Computed values

## magnesium telluride [P6$_3$mc, hexagonal], (10$\bar{1}$0)-oriented surface, film 7.9 angstroms in thickness
PBE+D3 results
electron affinity χ: 3.78 eV

## Al$_2$TeSe, 2D form
GGA-PBE results
remark: doubtful
electron affinity χ: 3.60 eV

## PtTiSe$_3$Te [Pm, monoclinic], 2D form, layer number N = 1
optB88-vdW results
remark: doubtful
electron affinity χ: 4.96 eV

## R8 germanium, (10$\bar{1}$0)-oriented surface, 3.6 Å thick hydrogen-passivated film
r²SCAN results
electron affinity χ: 3.12 eV

## double perovskite TiLa$_2$MgO$_6$, (010)-oriented surface, film 8.4 angstroms in thickness
revPBE results
electron affinity χ: 2.53 eV

## rhombohedral molybdenum(IV) sulfide, 2D form, 2L
LDA results
remark: doubtful
electron affinity χ: 4.40 eV
experimental value: MoS2 (P63/mmc): electron affinity 4 eV

## AlGaPSb [R3m, rhombohedral], (11$\bar{2}$0)-oriented surface, film 6.2 angstroms in thickness
GGA-PBE results
electron affinity χ: 4.84 eV

## Rb2SnF6 [P-3m1], (10-10) surface, 21.4 Å film
PBE0@PBE results
electron affinity χ: 1.50 eV

## AuKS [Cmcm, orthorhombic], (100)-oriented surface, film 15.7 angstroms in thickness
r2SCAN+D4 results
electron affinity χ: 2.10 eV

## CdI2-type platinum(IV) selenide, 2D form, 2L
GGA-PBE results
electron affinity χ: 4.57 eV

## magnesium germanium diphosphide [I$\bar{4}$2d, tetragonal], (110)-oriented surface, film 6.1 angstroms in thickness
rev-vdW-DF2 results
electron affinity χ: 4.79 eV

## TiHf$_2$S$_6$ [C2/m, monoclinic], 2D form, layer number N = 1
PBE+D3(BJ) results
electron affinity χ: 5.56 eV

## calcium molybdenum oxide, (001)-oriented slab, t ≈ 8 Å, outermost O atoms replaced with S
r²SCAN results
electron affinity χ: 4.88 eV

## β-gallia, (100)-oriented surface, film 12.1 angstroms in thickness
GGA-PBE results
electron affinity χ: 5.05 eV
experimental value: electron affinity 4 eV (single crystal, (100) face, photoemission spectroscopy)

## α-tin(II) oxide, 2D form, 3L
LDA results
electron affinity χ: 4.03 eV
experimental value: SnO (P4/nmm): electron affinity 3.8 eV (printed film about 4 nm thick, UPS)

## rock-salt strontium monoxide [Fm$\bar{3}$m, cubic], (001)-oriented surface, film 10.3 angstroms in thickness
HSE06@PBE results
electron affinity χ: 1.03 eV
experimental value: SrO (Fm-3m): electron affinity 1 eV

## CdI2-type magnesium diiodide, 2D form, 2L
rev-vdW-DF2 results
electron affinity χ: 2.94 eV

## MoWO$_6$ [Amm2, orthorhombic], 2D form, layer number N = 1
LDA results
remark: doubtful
electron affinity χ: 8.32 eV

## ZnCdSSe [P3m1, trigonal], (11$\bar{2}$0)-oriented surface, film 4.1 angstroms in thickness
GGA-PBEsol results
electron affinity χ: 3.69 eV

## alpha-germanium(II) selenide, 2D form, 2L
PBE0@PBE results
electron affinity χ: 3.04 eV
experimental value: GeSe (Pnma): electron affinity 4.27 eV (ionisation energy less the band gap)

## SnSi3S4Se4, sheet
LDA results
remark: doubtful
electron affinity χ: 5.86 eV

## NaYF4 [R-3m], (11-20) surface, 5.9 Å film
GGA-PBE results
electron affinity χ: 2.12 eV

## MoWS$_2$Se$_2$ [Cm, monoclinic], 2D form, 2L
r2SCAN+D3(BJ) results
remark: doubtful
electron affinity χ: 4.14 eV

## GaInSe$_2$ [R3m, rhombohedral], 2D form, layer number N = 1
r²SCAN results
remark: doubtful
electron affinity χ: 4.36 eV

## rock-salt zinc monoxide, (110)-oriented surface, film 6.1 angstroms in thickness
GGA-PBE results
electron affinity χ: 5.21 eV
experimental value: ZnO (P63mc): electron affinity 4.5 eV

## lanthanum aluminum oxide [I4/mcm, tetragonal], (100)-oriented surface, film 8.1 angstroms in thickness
GGA-PBE results
electron affinity χ: 2.38 eV

## Sn$_2$SSe$_3$ [P2$_1$/m, monoclinic], 2D form, 3L
rev-vdW-DF2 results
remark: doubtful
electron affinity χ: 5.60 eV

## aluminium oxide [R3m, rhombohedral], (11$\bar{2}$0)-oriented surface, film 9.1 angstroms in thickness
GGA-PBE results
electron affinity χ: 3.42 eV
experimental value: Al2O3 (phase not stated): electron affinity 1.35 eV

## rutile (titanium(IV) oxide), (100)-oriented surface, film 9.2 angstroms in thickness
HSEsol results
electron affinity χ: 4.86 eV
experimental value: TiO2 (rutile, P42/mnm): electron affinity 4 eV (single crystal, derived from Au barrier height, assuming effective mass 9 m0, Au Schottky barrier)

## orthorhombic tridymite (silicon(IV) oxide) [C222$_1$, orthorhombic], (110)-oriented surface, film 13.1 angstroms in thickness
LDA results
electron affinity χ: 5.28 eV
experimental value: SiO2 (phase not stated): electron affinity 0.9 eV

## rock-salt scandium(III) nitride [Fm$\bar{3}$m, cubic], (001)-oriented surface, film 6.8 angstroms in thickness
rev-vdW-DF2 results
electron affinity χ: 3.60 eV

## rutile-type CaBr2 [P42/mnm], (001) surface, 8.8 Å film
r²SCAN results
electron affinity χ: 1.88 eV